Calculated properties

1. monoclinic InGa<sub>2</sub>P<sub>3</sub> (Cc): DFT-PBEsol atomic volume 21.7 Å3/atom
2. tetragonal InBi (P4<sub>2</sub>/mnm): DFT-PBEsol mass density 6.699 g cm⁻³, mean nearest-neighbour (NN) spacing 2.900 Å, cell parameter a 8.205 Å, length of lattice vector c 4.769 Å, average of the 4 shortest interatomic distances from the Bi site 2.918 Å
3. hexagonal Ag<sub>3</sub>Al (P-6m2): DFT-r2SCAN bulk elastic modulus 106 GPa
4. Ti4Ni4In2BiSb (I-4), -0.5% biaxial strain in the (001) plane: DFT-r2SCAN calculated minimum direct energy gap 0.498 eV
5. HfSnS3Te (P3m1): DFT-HSE06 density of electronic states g(E) within roughly 0.2 eV on either side of the Fermi level 0.157 states/eV per atom
6. trigonal Mn<sub>9</sub>Co<sub>2</sub>Pt (P-3m1): DFT-PBEsol transverse elastic wave velocity in the polycrystal 3.850 km/s, Debye temperature (elastic) 579.8 K
7. tetragonal Cu<sub>4</sub>Al<sub>3</sub>GaGe<sub>4</sub> (I4mm): PET-OMat-S (machine-learned potential) (remark: without LO-TO splitting) highest optical phonon frequency at Γ 295 1/cm
8. tetragonal CuTl<sub>3</sub>Sb<sub>2</sub>Te<sub>2</sub> (P-4m2): PET-OMAD-S (machine-learned potential) (remark: without LO-TO splitting) highest optical phonon frequency at Γ 168 1/cm
9. Sr2CaSnTe2Se2 (P2/m), +2.4% shear strain between [001] and [010]: MACE-MPA-0 (machine-learned potential) elastic strain energy 1.365 meV per atom, τ 0.558 GPa
10. α-AlAsO<sub>4</sub>: DFT-PBEsol formation energy from the elements -2.02 eV atom⁻¹; vs observed: formation enthalpy = -1431.1 kJ/mol (298.15 K)
11. tetragonal Li<sub>2</sub>GaAlO<sub>4</sub> (I-4): MACE-MPA-0 (machine-learned potential) bulk elastic modulus 88 GPa
12. WRh6Sn (P4/mmm): LAK (remark: doubtful: it includes the strain energy of another functional's geometry) formation energy from the elements -0.25 eV atom⁻¹
13. NaCu2VSe4 (P-42m): DFT-HSE06 atomic volume 28.5 Å3/atom
14. rhombohedral Ga<sub>2</sub>PbBr<sub>6</sub> (R3): rSCAN (remark: doubtful: it includes the strain energy of another functional's geometry) formation energy from the elements -1.07 eV atom⁻¹
15. CaCd4Se4Te (Cm): optB88-vdW atomic volume 25.7 Å3/atom
16. monoclinic ZnMoO<sub>4</sub> (P2<sub>1</sub>/c): DFT-HSE06 cell parameter a 6.016 Å, cell parameter along the b axis 10.26 Å, length of lattice vector c 11.80 Å, mass density 2.382 g cm⁻³, mean nearest-neighbour (NN) spacing 1.777 Å, β (conventional cell) 120.4 °; vs observed: ZnMoO4 (P-1): density = 4.34 g/cm³
17. HgZn2S2Te (P3m1): DFT-HSE06 atomic volume 24.7 Å3/atom
18. monoclinic MgCd<sub>2</sub>ZnS<sub>4</sub> (Pm): OFR2 harmonic average of the effective mass of holes over crystal directions 0.505 m0
19. trigonal TlInMo<sub>2</sub>O<sub>8</sub> (P-3m1): DFT-HSE06 minimum optical phonon frequency ω<sub>min</sub> at the Γ point (imaginary modes negative) 20.24 1/cm
20. tetragonal Ti<sub>3</sub>Mo<sub>3</sub>C<sub>4</sub>N<sub>2</sub> (P4mm): DFT-PBEsol density of electronic states g(E) within roughly 0.4 eV on either side of the Fermi level 0.471 states/eV per atom, G<sub>VRH</sub> 189.9 GPa, aggregate Young's modulus Y (VRH) 475.3 GPa, elastic constant C<sub>11</sub> 568.6 GPa, elastic constant C<sub>12</sub> 265.3 GPa, elastic constant C<sub>13</sub> 129.4 GPa
21. HfSiO4 (I-4m2): PET-MAD-S 1.6 (machine-learned potential) atomic volume 11.3 Å3/atom; vs observed: HfSiO4 (I41/amd): volume = 10.73 Å³/atom (diffraction)
22. tetragonal Ru<sub>2</sub>Ga<sub>3</sub> (I4/mmm): DFT-r2SCAN (remark: without LO-TO splitting) highest optical phonon frequency at Γ 241 1/cm
23. tetragonal AgCuSn<sub>4</sub> (P4/mmm): DFT-r2SCAN (remark: without LO-TO splitting) highest optical phonon frequency at Γ 142 1/cm
24. CsMg2Hg2As3 (Pmmm): PET-OMAD-S+D3(BJ) (machine-learned potential) (remark: without LO-TO splitting) highest optical phonon frequency at Γ 270 1/cm